- NbTa (Pm-3m): DFT (PBEsol) electron-phonon coupling constant λ 1.093, electronic MFP λ$_{e}$ (T = 300 K) 3.207 nm; vs measured: NbTa (alloy, Im-3m): electron–phonon coupling constant 0.78 (by McMillan's formula, from measured Tc and Debye temperature)
- Rb (Im$\bar{3}$m, no. 229), ε$_{biax}$ = +0.8% in the (111) plane: DFT (PBEsol) bulk resistivity at room temperature 15 uOhm cm; vs measured: unstrained Rb (Im-3m): resistivity 12.5 μΩ cm (DC)
- GaAl2Sb2As (I-4m2): DFT (PBEsol) polycrystalline transverse sound velocity 2.670 km/s, θ$_{D}$ from elastic constants 295.2 K
- wurtzite AlN (P63mc), +2% biaxial strain in the (0001) plane: DFT (PBEsol) compression modulus 179 GPa; vs measured: unstrained AlN (P63mc): bulk modulus 201 GPa (ceramic, hot pressed, 1% porosity)